Calculated properties

With HSE06, as a correction to r2SCAN+rVV10, we obtain for the (1 1 1) surface of half-Heusler HfNiSn (remark: from the mean of two faces 0.8 eV apart; about 0.5 eV more on a face of like energy) an ionisation potential at the HSE06 level of 4.03 eV and a hybrid-functional (HSE06) electron affinity at the most stable facet of 3.56 eV.

With HSE06, as a correction to r2SCAN+rVV10, we obtain for the (0 0 1) surface of Li2CaSiO4 (I-42m, tetragonal) an ionisation potential at the HSE06 level of 5.90 eV and a hybrid-functional (HSE06) electron affinity at the most stable facet of -1.39 eV.

Calculations on the (001) surface of AgHg2GaTe4 (I-42m) with HSE06, as a correction to r2SCAN+rVV10 yield an ionisation potential at the HSE06 level of 5.06 eV and a hybrid-functional (HSE06) electron affinity at the most stable facet of 4.33 eV.

With HSE06, as a correction to r2SCAN+rVV10, we obtain for the (3 1 2) surface of Cd5OS4 (I-4, tetragonal) an ionisation potential at the HSE06 level of 6.62 eV and a hybrid-functional (HSE06) electron affinity at the most stable facet of 4.83 eV.

With HSE06, as a correction to r2SCAN+rVV10, we obtain for the (0 0 1) surface of Na2MnF8 (Pnma, orthorhombic) (remark: the crystal distorts in a learned potential) an ionisation potential at the HSE06 level of 10.00 eV and a hybrid-functional (HSE06) electron affinity at the most stable facet of 7.98 eV.

With HSE06, as a correction to r2SCAN+rVV10, we obtain for the (1 3 0) surface of KTb2CuS4 (Cmcm, orthorhombic) (remark: 4f levels left out) an ionisation potential at the HSE06 level of 4.91 eV and a hybrid-functional (HSE06) electron affinity at the most stable facet of 3.06 eV.

With HSE06, as a correction to r2SCAN+rVV10, we obtain for the (0 0 1) surface of K2SnTe3 (Cmce, orthorhombic) (remark: about 0.4 eV less on a face of like energy) an ionisation potential at the HSE06 level of 5.74 eV and a depth of the HSE06 conduction band minimum below the vacuum level of 4.10 eV.

With HSE06, as a correction to r2SCAN+rVV10, we obtain for the (0001) surface of WSeS (P-3m1) (remark: about 0.7 eV less on a face of like energy) an ionisation potential at the HSE06 level of 5.38 eV and a hybrid-functional (HSE06) electron affinity at the most stable facet of 4.27 eV.

With HSE06, as a correction to r2SCAN+rVV10, we obtain for the (0001) surface of Ca2SeI2 (R-3m, rhombohedral) an ionisation potential at the HSE06 level of 6.93 eV and a hybrid-functional (HSE06) electron affinity at the most stable facet of 3.31 eV.

With HSE06, as a correction to r2SCAN+rVV10, we obtain for the (1 0 1) surface of Cs2NaAlP2 (Ibam, orthorhombic) an ionisation potential at the HSE06 level of 3.32 eV and a depth of the HSE06 conduction band minimum below the vacuum level of 1.07 eV.

With HSE06, as a correction to r2SCAN+rVV10, we obtain for the (105) surface of Sr2Cu2CoO2Se2 (I4/mmm) an ionisation potential at the HSE06 level of 4.51 eV and a depth of the HSE06 conduction band minimum below the vacuum level of 2.19 eV.

Calculations on the (111) surface of Cs2NaAsBr6 (Fm-3m) with HSE06, as a correction to r2SCAN+rVV10 (remark: about 1.0 eV more on a face of like energy) yield an ionisation potential at the HSE06 level of 5.63 eV and a depth of the HSE06 conduction band minimum below the vacuum level of 2.44 eV.

Calculations on the (1 0 0) surface of BaSrZnP2 (Cmc2_1, orthorhombic) (atoms: as cut) with HSE06, as a correction to r2SCAN+rVV10 yield an ionisation potential at the HSE06 level of 3.87 eV and a depth of the HSE06 conduction band minimum below the vacuum level of 2.58 eV.

In experiments on CaTe (Fm-3m), the electron affinity is 3.53 eV (temperature dependence of conductivity and thermionic emission). Calculations on the (1 0 0) surface of NaCl-type CaTe with HSE06, as a correction to r2SCAN+rVV10 yield an ionisation potential at the HSE06 level of 4.94 eV and a depth of the HSE06 conduction band minimum below the vacuum level of 2.82 eV.

Calculations on the (1 1 2) surface of NaGdW2O8 (I-4, tetragonal) with HSE06, as a correction to r2SCAN+U+rVV10 yield an ionisation potential at the HSE06 level of 8.75 eV and a hybrid-functional (HSE06) electron affinity at the most stable facet of 3.34 eV.

Calculations on the (11-20) surface of layered LiNbO2 (atoms: as cut, against: water) with HSE06, as a correction to r2SCAN+rVV10 yield an ionisation potential at the HSE06 level of 3.35 eV and a depth of the HSE06 conduction band minimum below the vacuum level of 0.94 eV.